Simulation summary

1. YB12 (yttrium dodecaboride) [Fm-3m], (001)-oriented surface, 7.5 Å thick layer: DFT (PBEsol) near-Fermi-level density of states (DOS, window half-width ≈ 0.2 eV) 0.308 states/eV per atom
2. Al1 Ga3 N6 Sc2 [P31m]: DFT (PBEsol) computed VBM–CBM gap 2.46 eV
3. Hf1 N3 Zr2 [I4/mmm]: DFT (r2SCAN) near-Fermi-level density of states (DOS, window half-width ≈ 0.2 eV) 0.307 states/eV per atom
4. ordered Hf0.5Zr0.5O2(010) [Pmmn], 3.6 Å thick layer: PBE0@PBE computed smallest valence-to-conduction band gap at the same k-point 6.299 eV
5. FeGe2 [I4/mcm]: DFT (PBE) (remark: not the ground state) near-Fermi-level density of states (DOS, window half-width ≈ 0.2 eV) 0.455 states/eV per atom, spin polarization P close to the Fermi level -17.23 %, maximum site-projected spin moment 1.307 μ_B [lab value: ordered moment 1.2 μB (for Fe)]
6. Bi2SSeTe [R3m]: PBE+D3 (remark: doubtful: the gap is so narrow that the bands may be inverted) hole effective mass (harmonic mean over directions) 0.179 m₀
7. thortveitite-type indium disilicate: MACE-MPA-0 (machine-learned potential) formation enthalpy -2.41 eV per atom
8. Ba3 In2 O12 Sr1 Ta2 [I4mm]: MACE-MPA-0 (machine-learned potential) V/N 14.8 Å³ per atom
9. Co1 Cu1(10-10) [P-3m1], 4.3 Å thick layer: DFT (LDA) near-Fermi-level density of states (DOS, window half-width ≈ 0.2 eV) 0.870 states/eV per atom, spin polarization P close to the Fermi level -64.54 %, maximum site-projected spin moment 1.696 μ_B
10. Co3 Tc1 [Pm-3m]: DFT (PBE) Debye temperature from elastic constants 540.9 K
11. TiO2 [Pnma]: DFT (r2SCAN) V/N 16.6 Å³ per atom [lab value: TiO2 (P42/mnm): volume 10.39 Å³/atom (300 K, diffraction)]
12. Zr2Ir [I4/mcm], (101) surface, 8.5 Å film: DFT (PBEsol) vacuum work function 3.79 eV
13. In2TeSe [R3m]: r2SCAN+D3(BJ) (remark: without LO-TO splitting) highest phonon wavenumber at q = 0 (without LO–TO splitting) 214 1/cm
14. TaSe2 (tantalum diselenide) [P6_3/mmc], free-standing 2D crystal, 3 layers thick: DFT (LDA) DOS(EF) 0.900 states/eV per atom
15. Cd2SeTe [P3m1], (11-20) surface, 6.7 Å film: DFT (LDA) γ_surf 0.38 J m⁻²
16. monoclinic zinc tungstate(001), 5.0 Å thick layer: vdW-DF E_vac − E_CBM 3.99 eV
17. Mo1 Se8 Ta1 W2, free-standing 2D crystal: DFT (PBE) (remark: doubtful) near-Fermi-level density of states (DOS, window half-width ≈ 0.4 eV) 0.357 states/eV per atom
18. rock-salt BaS [Fm-3m], (110) surface, 11.2 Å film: revPBE+D3 γ_surf 0.87 J m⁻²
19. Co1 Hf1 Ni1 Si2(100) [I-4m2], 7.5 Å thick layer: DFT (PBEsol) near-Fermi-level density of states (DOS, window half-width ≈ 0.2 eV) 0.775 states/eV per atom
20. Mo1 Nb1 S1 Se3 [P3m1], Br_Se defect (site 1 of 3), 1-in-12 replacement: revTPSS (remark: doubtful: it includes the strain energy of another functional's geometry) ΔE_sub 0.56 eV
21. Ag1 Co1 Ge1 Si1 [Pmc2_1]: DFT (PBEsol) (remark: doubtful: the cell and its end members may not have kept one structure) mixing energy relative to CoAgSi2 and CoAgGe2 in the Pmc21 structure -7.396 meV per atom
22. IrCu5 [C2/m], (100) surface, 6.3 Å film: DFT (r2SCAN) γ_surf 1.75 J m⁻²
23. α-quartz germanium dioxide(0001) [P3_221], 9.5 Å thick layer: DFT (PBEsol) γ_surf 0.63 J m⁻²
24. Ti5Si3C [P63/mcm], V substituting for Ti (8-fold site), 1 in 20: DFT (PBEsol) ΔE_sub 0.00 eV
25. Ga1 In1 S3 [R3c]: DFT (LDA) (remark: doubtful: it includes the strain energy of another functional's geometry) formation enthalpy -0.68 eV per atom
26. L12 Mg3Sn(111), 10.3 Å thick layer: DFT (PBEsol) computed VBM–CBM gap 0.00 eV
27. C1 N1 Nb2 [R-3m]: DFT (PBEsol) a-axis lattice constant 3.128 Å, cell parameter along the c axis 15.33 Å, ρ 8.124 g cm⁻³, mean nearest-neighbour distance 2.187 Å, separation of the closest pair of atoms 2.162 Å
28. rock-salt ScN [Fm-3m], (001) surface, 17.9 Å film: DFT (LDA) computed VBM–CBM gap 0.00 eV [lab value: bulk ScN (Fm-3m): band gap 0.9 eV]
29. YNbO4 [P2/c], Sc substituting for Y, 1 in 4: PET-MAD-S 1.6+D3(BJ) (machine-learned potential) ΔE_sub 0.99 eV
30. ordered Si0.5Sn0.125Ge0.375 [P-43m]: GFN1-xTB (tight binding) bulk modulus K 77 GPa
31. InGaTe2 [Pm], sheet, 2 layers: PBE+D3(BJ) cleavage energy Ecl 0.32 J m⁻²
32. Bi1 Ge4 In1 Sb2 Te10 [Pm]: DFT (PBE) formation enthalpy -0.09 eV per atom